We ran r2SCAN on Nb2 Re1 V1 (space group No. 225) and found that its largest atomic moment is 0.54 μB, its magnetisation is 0.09 T, its size of the spin polarisation at Fermi level is 26 % and its lead of parallel spins over the best other order is 0.0 meV per magnetic atom.
When TlInS2-III (space group P63/mmc) is calculated with PBE, the volume is 25 Å³ per atom. Measurements on it find a volume of 23.63 Å³/atom (diffraction).
When B3 Cr1 Sc1 (space group No. 63) (no spin) is calculated with r2SCAN, the volume is 9 Å³ per atom.
When LiMn2S4 (space group Fd-3m) is calculated with r2SCAN, the energy of formation is -1.0 eV per atom.
We ran r2SCAN on Ca3 Ga4 Pt4 (space group No. 217) and found that its energy of formation is -0.9 eV per atom.
When Li1 Na4 Se4 Tl1 (space group No. 23) is calculated with HSE06, the net moment is 0.0 μB per atom.
We ran r²SCAN+U on Co3Mn3W2O12 (space group P1) and found that its volume is 11 Å³ per atom.
We ran r²SCANh on BaCuTeF (space group P4/nmm) and found that its volume is 23 Å³ per atom.
When Rb2KMnF6 (space group I4/mmm) is calculated with r²SCAN+U, the net moment is 0.4 μB per atom.
We ran r2SCAN on As2 Cs1 Mn2 (space group No. 139) and found that its largest atomic moment is 3.79 μB, its magnetisation is 0.00 T, its size of the spin polarisation at Fermi level is 0.0 % and its lead of parallel spins over the best other order is -178.3 meV per magnetic atom.
We ran r²SCAN+rVV10 on Ag3 Cu1 F6 (space group No. 2) and found that its volume is 13 Å³ per atom.
We ran r2SCAN on SrCaFe2O6 (space group Cm) and found that its energy of formation is -2.3 eV per atom.